First-principles data

Task: estimate the TM result for In2TaNbO8 (P2).
Answer: average electron effective mass 1.20 m₀

Task: estimate the MACE-MPA-0 (machine-learned potential) result for Fe4Co6NiPd5 (P-1).
Answer: B0 170 GPa

Q: What does PBEsol give for Y4Os2Ni2SiGe7 (Cm)?
A: The DOS within ~0.4 eV of EF is 0.499 states/eV per atom and the Y2OsNiGe4–Y2OsNiSi4 mixing energy (Amm2 endmembers as reference) is -10.43 meV per atom.

Task: estimate the r2SCAN result for Y3GaSe4S2 (P1).
Answer: mean atomic volume 25 A^3/atom

Task: estimate the mBEEF result for Pd2ZnSi2 (C2/m).
Answer: DOS within ~0.4 eV of EF 0.292 states/eV per atom

Task: estimate the HSE06 result for a (11-20) film of Ti2SnN (about 8 Å thick (on the ordered crystal's own axes)).
Answer: calculated Eg 0.0 eV

Task: estimate the r2SCAN result for MgIn7La4Pt2Li2 (P1).
Answer: formation enthalpy -0.7 eV atom⁻¹

Task: estimate the r2SCAN result for an Au2InSn(100) slab (Pmmn) (4.2 Å film) (remark: doubtful).
Answer: vacuum work function 4.2 eV

Task: estimate the PBEsol result for a Sc6BiSe3(010) slab (P2_1/m) (7.7 Å film).
Answer: vacuum work function 3.4 eV

Q: What does r2SCAN give for Y2Hf2N3 (C2/m)?
A: The formation enthalpy is -1.7 eV atom⁻¹.

Q: What does PBEsol give for AgAl6 (R-3m) (remark: without LO-TO splitting)?
A: The highest optical phonon frequency at Γ is 326 cm^-1.

Task: estimate the r2SCAN result for RuCo2NiPtAl5 (Amm2).
Answer: average distance from Pt to its 8 nearest neighbors 2.568 Å

Task: estimate the r2SCAN result for a La5Ag4Cu(101) slab (P4/mmm) (3.6 Å film).
Answer: DOS within ~0.2 eV of EF 1.341 states/eV per atom

When Ge (Fd-3m) is measured, the volume is 22.64 Å³/atom (298 K, diffraction).
Q: What does PET-MAD-S 1.6+D3(BJ) (machine-learned potential) give for Ge (P4_2/mnm)?
A: The mean atomic volume is 26 A^3/atom.

Task: estimate the PET-OMat-S (machine-learned potential) result for the (11-20) surface of Ta2RuCoSi2 (R-3m) (3.9 Å film).
Answer: surface energy γ 1.9 J/m²

Task: estimate the r2SCAN result for a LaIn6(101) slab (P4/nbm) (7.8 Å film).
Answer: average nearest-neighbor distance 3.034 Å, geometric slab thickness excluding atomic radii 7.545 Å and minimum distance between any two atoms 2.894 Å

Experiment gives LaAlO3 (pseudocubic perovskite, R-3c) a density of 6.51 g/cm³ (single crystal, 298 K).
Task: estimate the HSE06 result for LaAlO3 (P21/m).
Answer: lattice constant a 5.630 Å, cell parameter along the b axis 3.906 Å, unit-cell parameter c 6.803 Å, density ρ 5.067 g/cm³, average nearest-neighbor distance 1.903 Å and average distance from La to its 7 nearest neighbors 2.501 Å

Task: estimate the PBEsol result for Ga4Al2PBi3Sb2 (P1).
Answer: Ga4Al2PSb5–Ga4Al2PBi5 mixing energy (R3 endmembers as reference) -2.984 meV per atom

Task: estimate the PBEsol result for a Sc2PdAg(110) slab (P4/mmm) (7.0 Å film).
Answer: vacuum work function 3.5 eV

Task: estimate the HSE06 result for Si substituting for S in stannite Cu2CdSnS4 (I-42m) (1 in 16).
Answer: calculated occupied-unoccupied gap 0.000 eV

Q: What does vdW-DF give for NiF3 (R-3)?
A: The maximum site-projected spin moment is 1.303 Bohr magnetons.

Task: estimate the TM result for substitutional Mo (Mo_Pt) in Pt (1 in 27) (remark: doubtful: it includes the strain energy of another functional's geometry).
Answer: substitution energy -1.6 eV

Task: estimate the HSE06 result for P substituting for Se (P_Se) (site 2 of 3) in BaSe3 (P2_12_12) (1 in 24) (remark: doubtful: it includes the strain energy of another functional's geometry).
Answer: substitution energy 1.8 eV

Q: What does PBEsol give for the (100) surface of CaAl2Se4 (I422) (7.4 Å film)?
A: The calculated minimum direct band gap is 2.958 eV.

Q: What does r2SCAN+rVV10 give for Cd substituting for Mg in CaMgAg5 (I-4m2) (1 in 4)?
A: The DOS within ~0.4 eV of EF is 0.342 states/eV per atom.

Task: estimate the r2SCAN result for a neutral vacant Pt site (Va_Pt) in Ca6RhPt (P-31c) (32-atom cell, from the pure elements).
Answer: E_f 2.2 eV

Task: estimate the PET-OMat-S (machine-learned potential) result for Ca2Au3Zn6 (P-62m).
Answer: elastic stiffness c44 18.51 GPa, Voigt-Reuss-Hill Poisson ratio ν_VRH 0.385, isotropic aggregate VP 3.016 km/s, transverse sound velocity vt of the polycrystalline aggregate 1.304 km/s and Debye temperature ΘD from the average sound velocity 161.4 K

Task: estimate the PBEsol result for a Pt5Cu(100) slab (C2/m) (11.6 Å film).
Answer: DOS within ~0.2 eV of EF 1.291 states/eV per atom

Q: What does vdW-DF-cx give for a neutral vacant Pd site (Va_Pd) (9-fold site) in Ca3Pd4Bi2 (C2/m) (36-atom cell, from the pure elements) (remark: doubtful: it includes the strain energy of another functional's geometry)?
A: The E_f is 0.9 eV.

Task: estimate the PBEsol result for Hf3Co2Cu (P4/mmm).
Answer: formation enthalpy -0.3 eV atom⁻¹

Task: estimate the HSE06 result for YPdBi2 (P4/nmm).
Answer: calculated Eg 0.0 eV

Q: What does HSE06 give for a neutral vacant Sr site (Va_Sr) (12-fold site) in Sr3Zn2Sn2 (Immm) (35-atom cell)?
A: The DOS within ~0.4 eV of EF is 0.386 states/eV per atom.